Compound, Symmetry, System, Method, Remark, Result, lab value
intermetallic Ti2PtCuAl2, P-6m2, -2.4% strain applied along the [1-100] axis, CHGNet 0.3.0 (machine-learned potential), -, energy relative to the unstrained structure 1.989 meV per atom; uniaxial normal stress (compression negative) -1.769 GPa, -
Sr2NdRuO6, Fm-3m, -, r2SCAN, doubtful, formation energy per atom -2.65 eV per atom, -
HfNi2Ru4Zn, Amm2, -, PBEsol, -, density of states N(E) averaged over approximately EF ± 0.2 eV 0.921 states/eV per atom, -
rubidium erbium sulfide (RbErS2), R-3m, under an applied pressure of 2 GPa, PBEsol+SOC, -, largest local magnetic moment (spin contribution) 2.621 Bohr magnetons; largest magnitude of the atomic orbital moment μL 4.060 Bohr magnetons, -
Li2ScRuO6, Fm-3m, -, LDA, -, density of states N(E) averaged over approximately EF ± 0.2 eV 0.298 states/eV per atom, -
V4C3O, R-3m, -, HSE06, -, formation energy per atom -0.88 eV per atom, -
indium bismuth selenide (InBi4Se7), P-3m1, +1% biaxial strain parallel to (0001), r²SCAN+D3(BJ), -, energy relative to the unstrained structure 1.032 meV per atom; ⟨σ∥⟩ (tension positive) 0.643 GPa, -
HfNbSnS6, Cm, -, LDA, -, density of states N(E) averaged over approximately EF ± 0.2 eV 0.287 states/eV per atom, -
Nb8AlCr3Mo4, Pm-3m, -, TPSS, -, density of states N(E) averaged over approximately EF ± 0.4 eV 0.935 states/eV per atom, -
intermetallic HfZr2Cu, P4/mmm, -, RPA@PBEsol, doubtful: it includes the strain energy of another functional's geometry, formation energy per atom -0.10 eV per atom, -
gadolinium gold silicide (GdAu2Si2), P4/nmm, -, BEEF-vdW, -, volume per atom 19.4 A^3/atom, GdAu2Si2 (I4/mmm): volume 18.30 Å³/atom (diffraction)
iron silicide (Fe2Si), P-3m1, "+1.6% strain along the [0001] axis, no transverse cell relaxation", PBEsol, -, magnetization M 0.67 μ_B/atom, -
intermetallic Ta2Al3Ti2, R-3m, -, rVV10, -, second-order elastic constant C33 256.9 GPa; second-order elastic constant C44 38.64 GPa; ν_VRH 0.398; polycrystalline longitudinal elastic wave velocity vl 4.731 km s⁻¹; S-wave velocity of the polycrystalline material 1.950 km s⁻¹; Debye temperature ΘD from the average sound velocity 256.9 K, -
Li4YSc3Te8, C2/m, -, optB88-vdW, -, volume per atom 26.6 A^3/atom, -
intermetallic Ti2RuNi2Ag5, P4/mmm, -, r2SCAN, -, volume per atom 15.4 A^3/atom, -
SnGe5Se6, P2/m, -, PET-OMat-S (machine-learned potential), -, lowest zone-center optical phonon frequency (negative if imaginary) -107.1 1/cm, -
VSeTe, P-3m1, -, HSE06+D3(BJ), doubtful: it includes the strain energy of another functional's geometry, formation energy per atom -0.60 eV per atom, -
D022 VPt3, -, -, OFR2, -, volume per atom 14.5 A^3/atom, volume 14.58 Å³/atom (diffraction)
BaPb2Te3, P-3m1, -, N12-SX, -, theoretical smallest direct gap 1.827 eV, -
Zn6NSbBi2, Fm-3m, -, vdW-DF2, doubtful, density of states N(E) averaged over approximately EF ± 0.2 eV 0.652 states/eV per atom, -
intermetallic V2Mo5, C2/m, -, HSE06, -, theoretical electronic band gap 0.00 eV, -
GaAl3P2Sb2, Amm2, -3% uniaxial strain along [001], HSE06, -, theoretical electronic band gap 1.13 eV, -
Ga3Al3Sb2PAs3, Cm, -1.5% strain applied along the [100] axis, GW (G0W0@r²SCAN), -, theoretical smallest direct gap 1.849 eV, -
PuRuB4, Cmmm, +3% uniaxial strain along [010], HSE06, not the ground state, theoretical electronic band gap 0.00 eV, -
intermetallic YPdAl5, P4/mmm, -, r2SCAN, -, bulk modulus B 96 GPa, -
Cd4S3Se, Pmc21, -, PBEsol+D3(BJ), doubtful: it includes the strain energy of another functional's geometry, ΔE vs. Pmn21 order 0.229 meV per atom, -
PtMo2Te3Se3, R3, -, rev-vdW-DF2, -, volume per atom 23.4 A^3/atom, -
CaAuO2, Cmmm, -, r2SCAN, -, formation energy per atom -1.69 eV per atom, -
intermetallic AuAl8, I4/mmm, -, HSE06, -, density of states N(E) averaged over approximately EF ± 0.2 eV 0.273 states/eV per atom, -
magnesium ruthenium oxide (MgRuO4), I4_1/a, -, r2SCAN, -, theoretical electronic band gap 0.00 eV, -
B11 TiAu, P4/nmm, -, AM05, -, volume per atom 16.4 A^3/atom, TiAu (Pm-3m): volume 17.23 Å³/atom (diffraction)
intermetallic VPdGa, P6_3/mmc, -, HSE06, not the ground state; doubtful, formation energy per atom -0.39 eV per atom, -